PBEsol predicts that monoclinic CSi3 (P21/m) has a C–neighbour distance averaged over the 4 closest atoms of 1.949 Å.

WC gives a (100) slab of cotunnite (lead(II) chloride) (11.3 Å film) (remark: doubtful: it includes the strain energy of another functional's geometry) a surface energy of 0.5 J m-2.

LDA predicts that rhombohedral InGaS3 (R3c) has a computed band gap Eg of 0.3 eV. In experiments on InGaS3 (P61), the band gap is 2.73 eV (imaging spectroscopic ellipsometry).

PBE gives orthorhombic PbSnS2(110) surface (Pmc21) (8.9 Å film) an EA of 3.5 eV.

HSE03 gives a sheet of HfTiS4 (P2/m) (2 layers) a computed band gap Eg of 1.0 eV.

LDA gives tetragonal CaCo2As2(100) surface (I4/mmm) (8.0 Å film) a WF of 4.5 eV.

revPBE predicts that orthorhombic Sn3GeSi2(010) surface (Imm2) (6.5 Å film, hydrogen-capped) has an ionization energy of 4.2 eV.

MACE-MPA-0 (machine-learned potential) predicts that trigonal LaTiTaO6 (P312) has a V/N of 14 Å3/atom.

GW (G0W0@PBE) gives tetragonal Ag2AlF5 (P4/mmm) a computed band gap Eg of 4.7 eV.

PBEsol gives a neutral S vacancy in BaNa2S2 (P-3m1) (30-atom cell) an average outward relaxation of the first-neighbor shell around the defect of 0.010 Å and a maximum change in position of a host atom of 0.074 Å.

SevenNet-l3i5+D3(BJ) (machine-learned potential) predicts that monoclinic SnGeBi4Te8 (Cm) has a V/N of 32 Å3/atom.

PBEsol gives orthorhombic ordered PtGe0.5Si0.5(100) surface (Pmn21) (7.3 Å film) a surface energy of 1.5 J m-2.

PET-MAD-S 1.6 (machine-learned potential) gives monoclinic Bi2Sb2Se3Te3 (Cm) a shear modulus (VRH average) of 14.45 GPa, a VRH-averaged elastic modulus E of 36.31 GPa, a ν (Hill average) of 0.257, a longitudinal wave velocity of the polycrystalline aggregate of 2.573 km/s, a transverse sound velocity vt of the polycrystalline aggregate of 1.472 km/s and a Debye temperature (elastic) of 153.5 K.

PBE predicts that tetragonal SnSi2(110) surface (I4/mmm) (11.8 Å film) (remark: doubtful: it includes the strain energy of another functional's geometry) has a surface energy of 0.5 J m-2.

PBE gives monoclinic HfSnO4(100) surface (P21/m) (11.3 Å film) a computed band gap Eg of 2.0 eV.

AM05 predicts that TaWSe4 (Pmmn) (remark: doubtful: it includes the strain energy of another functional's geometry) has a ΔHf of -0.7 eV/atom.

PBEsol predicts that HfZr2CN2 (P-3m1) has a ΔHf of -1.7 eV/atom.

PET-MAD-S 1.6 (machine-learned potential) gives Li2AuF5 (Cmcm) a V/N of 14 Å3/atom.

PBEsol gives triclinic SnPbGe2Bi4Te10 (P1) an energy relative to the composition-weighted average of SnGeBi2Te5 and PbGeBi2Te5 in their P1 forms of 0.282 meV per atom.

PW91 predicts that the (010) surface of ZnAs (Pbca) (11.0 Å film) has an EA of 4.0 eV.

rev-vdW-DF2 gives an atomically thin sheet of monoclinic Hf3ZrSSe7 (Cm) (2 layers) a computed band gap Eg of 0.4 eV.

SevenNet-l3i5+D3(BJ) (machine-learned potential) gives an atomically thin sheet of monoclinic ordered SnS1.75Se0.25 (Cm) (2 layers) a cleavage energy Ecl of 0.3 J m-2.

SevenNet-0 (machine-learned potential) gives a neutral Co vacancy (next to 8 Co and 4 Nb) in TaNbCo6 (P4/mmm) (32-atom cell, from the pure elements) a formation energy E_f of 1.2 eV.

rSCAN gives the (100) surface of BaCdAsF (P4/nmm) (4.4 Å film) an ionization energy of 3.8 eV.

PBE gives the (010) surface of ZnAuGe2 (Pmn21) (13.0 Å film) a surface energy of 0.4 J m-2.

HSE06@PBE gives α-quartz SiO2 (P3221) a computed direct gap Eg,dir of 7.986 eV. In experiments on SiO2 (P42/mnm), the optical gap is 8.75 eV (single crystal, 290 K, optical absorption threshold).

PBE predicts that the (010) surface of In2AlPAs2 (Cm) (6.3 Å film) has a surface energy of 0.6 J m-2.

PBEsol gives orthorhombic ordered InTe0.5S0.5 (Pmn21) a V/N of 27 Å3/atom.

HSE06 predicts that orthorhombic Ga3PAs2(010) surface (Imm2) (12.0 Å film) has an ionization energy of 5.4 eV.

WC predicts that the (001) surface of rutile TiO2 (P42/mnm) (5.9 Å film) has an EA of 4.3 eV. In the lab, TiO2 (rutile, P42/mnm) shows an electron affinity of 4 eV.

BLYP predicts that Ag replacing Pt in tetragonal PtPd2NiSi2 (P-4m2) (1 in 4) (remark: doubtful: it includes the strain energy of another functional's geometry) has an energy of substitution of 1.7 eV.

r2SCAN gives trigonal Ag3In(10-10) surface (P-3m1) (5.2 Å film) a surface energy of 0.6 J m-2.